At the r²SCAN+D4 level, C<sub>16</sub>H<sub>28</sub>CuN<sub>2</sub>O<sub>2</sub> in C2/c ((100) biaxial strain, ε = -0.75%) shows a magnetization M of 0.02 μ_B/atom.

At the HSE06+D3(BJ) level, HfPtVS6 in P-31m shows a magnetization M of 0.11 μ_B/atom.

According to HISS, Ni<sub>6</sub>Co<sub>2</sub>FeMn<sub>3</sub> in Pmm2 has a magnetization M of 1.81 μ_B/atom.

At the DFT (PBEsol) level, a sheet of VOCl shows a magnetization M of 0.67 μ_B/atom.

At the MS2 level, NiCoFeMn in Pmm2 (at the lattice parameters of MnFePtNi) shows a magnetization M of 0.32 μ_B/atom. Experimentally, unstrained NiCoFeMn (fcc, Fm-3m) has a saturation moment per atom of 0.19 μB (as-cast, not at 0 K).

According to r2SCAN meta-GGA, SnTi<sub>3</sub> in Pm-3m (at the lattice parameters of Sc<sub>3</sub>Sn) has a magnetization M of 1.26 μ_B/atom.

According to DD-r²SCANH, SrMn2F6 in P-31m has a magnetization M of 1.11 μ_B/atom.

At the HLE17 level, Sn<sub>2</sub>V<sub>2</sub>S<sub>5</sub>Se<sub>3</sub> in Pm shows a magnetization M of 0.18 μ_B/atom.

At the r2SCAN meta-GGA level, KAc2OsSe6 in Fm-3m shows a magnetization M of 0.30 μ_B/atom.

At the WC level, Ir<sub>2</sub>MnGe in Fm-3m (at the lattice parameters of ZnIr<sub>2</sub>Ge) shows a magnetization M of 1.23 μ_B/atom.

According to mBJ, NiTl<sub>2</sub>Cl<sub>5</sub> in I4mm has a magnetization M of 0.12 μ_B/atom.

At the mBEEF level, Fe<sub>3</sub>RuTa<sub>4</sub> in P4/mmm shows a magnetization M of 0.50 μ_B/atom.

According to r2SCAN meta-GGA, CoKF<sub>3</sub> in P4/mmm ([001] axis strained by +1.5%, remaining dimensions unchanged) has a magnetization M of 0.00 μ_B/atom.

According to HISS, Sm<sub>3</sub>LaN<sub>4</sub> in Pm-3m (-3.6% [110] uniaxial strain) has a magnetization M of 1.88 μ_B/atom.

According to SOGGA, Cu<sub>3</sub>Ag<sub>2</sub>Co<sub>2</sub> in I4mm has a magnetization M of 0.48 μ_B/atom.

According to HSE06 hybrid DFT, SnVTeS<sub>2</sub>Se in Cm has a magnetization M of 0.23 μ_B/atom.

At the HSE06 hybrid DFT level, Mn<sub>3</sub>BeTe<sub>4</sub> in P-4m2 (+1.5% [110] uniaxial strain) shows a magnetization M of 0.00 μ_B/atom.

At the r2SCAN meta-GGA level, RbFeF6 in R-3 (on the lattice of KFeF6) shows a magnetization M of 0.38 μ_B/atom.

According to MVS, RuMnBr<sub>6</sub> in C2/m ((010) biaxial strain, ε = -2.4%) has a magnetization M of 0.85 μ_B/atom.

According to DFT (PBEsol), MoCrB<sub>4</sub> in P6/mmm has a magnetization M of 0.20 μ_B/atom.

At the r2SCAN meta-GGA level, MoMgF<sub>6</sub> in P-31c ((0001) biaxial strain, ε = -1.6%) shows a magnetization M of 0.25 μ_B/atom.

At the HISS level, AgNi2IO6 in R3 (-1% biaxial strain in the (0001) plane) (remark: not the ground state) shows a magnetization M of 0.40 μ_B/atom.

At the DFT (PBEsol) level, double perovskite barium manganese tungstate in No. 225 (remark: not the ground state) shows a magnetization M of 0.49 μ_B/atom.

According to MGGAC, CrMgF<sub>5</sub> in C2/c (AFM ↑↑↓↓) has a magnetization M of 0.00 μ_B/atom.

At the HSE06 hybrid DFT level, AgTi in Pm-3m shows a magnetization M of 0.64 μ_B/atom.

According to PBE+U, Co<sub>2</sub>Ca<sub>3</sub>O<sub>6</sub> in R-3c has a magnetization M of 0.00 μ_B/atom. Measurements on it find a saturation moment per atom of 0.4364 μB (Co2Ca3O6-type chain structure, magnetization).

According to optB86b-vdW, PtCoMnHf in Pmmm ((001) biaxial strain, ε = -0.5%) has a magnetization M of 0.94 μ_B/atom.

At the HSEsol level, MnCs<sub>2</sub>F<sub>4</sub> in I4/mmm shows a magnetization M of 0.00 μ_B/atom.

According to DFT (PBEsol), NpCu4Al8 in I4/mmm (+4.5% biaxial strain in the (001) plane) (remark: doubtful) has a magnetization M of 0.33 μ_B/atom.

According to AM05, AlB2-type CrB2 in P6/mmm (+2% biaxial strain in the (0001) plane) has a magnetization M of 0.07 μ_B/atom.

At the mBEEF level, FeBr<sub>3</sub> in R-3 (pressure: 1 GPa) shows a magnetization M of 0.00 μ_B/atom.

According to HSE06 hybrid DFT, PbU in I4<sub>1</sub>/amd has a magnetization M of 1.57 μ_B/atom.